Ba4 P1 Pt1 (P2/m), (010) biaxial strain, ε = -0.5%
functional: HSE06
remark: without LO-TO splitting
highest zone-center phonon: 207 cm⁻¹

Ba3 Ga2 O6 (I4/mmm)
functional: TASK
electron effective mass: 0.43 electron masses

PbGeO4 (Pnc2)
functional: r2SCAN
electron effective mass: 0.15 electron masses

Nb1 P1 Se1 (Immm)
functional: optB86b-vdW
volume: 17.6 Å³ per atom
measured: volume 17.15 Å³/atom (diffraction)

Cu2SnTe3 (Imm2), at 3 GPa
functional: PET-OMat-S (machine-learned potential)
volume: 27.8 Å³ per atom

ordered Sn0.5Si0.5P (I-42d)
functional: LDA
calculated band gap: 0.00 eV

stannite silver zinc tin sulfide, (001) biaxial strain, ε = +1.5%
functional: HSE06
remark: without LO-TO splitting
highest zone-center phonon: 336 cm⁻¹

Au2AlGaS4 (I-4)
functional: HSE06
calculated smallest direct gap: 1.479 eV